| compound | space group | system | functional | result | experiment |
|---|---|---|---|---|---|
| C4H10N4O2 | P2_1/c, monoclinic | - | HSE06+D3 | lattice constant a 4.969 Å; lattice constant b 4.987 Å; lattice constant c 13.09 Å; density 1.527 g/cm³; mean distance to the nearest neighbour 1.085 Å; β of the conventional cell 101.4 ° | a = 4.883, b = 5.197 Å (single crystal, 295 K, single-crystal X-ray diffraction, on the paper's own axes) |
| In4N2AsSb | P-4m2, tetragonal | - | DFT-r2SCAN | lattice constant a 3.943 Å; lattice constant c 11.66 Å; density 6.264 g/cm³; mean distance to the nearest neighbour 2.359 Å; shortest distance from As to its first shell of neighbours 2.575 Å; longest distance from As to its first shell of neighbours 2.575 Å | - |
| C6H4BCl3N2Se | C2/m, monoclinic | under 6 GPa pressure | r2SCAN+D3(BJ) | lattice constant a 14.44 Å; lattice constant b 6.367 Å; lattice constant c 9.476 Å; density 2.587 g/cm³; mean distance to the nearest neighbour 1.337 Å; shortest distance from C to its first shell of neighbours 1.071 Å | C6H4BCl3N2Se (C2/m): a = 15.302, b = 7.259, c = 10.037 Å (single crystal, single-crystal X-ray diffraction, on the paper's own axes) |
| SrIr3Ga2 | P6/mmm, hexagonal | - | DFT-r2SCAN | lattice constant a 5.612 Å; lattice constant c 3.906 Å; density 12.53 g/cm³; mean distance to the nearest neighbour 2.655 Å; shortest distance from Ga to its first shell of neighbours 2.537 Å; longest distance from Ga to its first shell of neighbours 2.537 Å | - |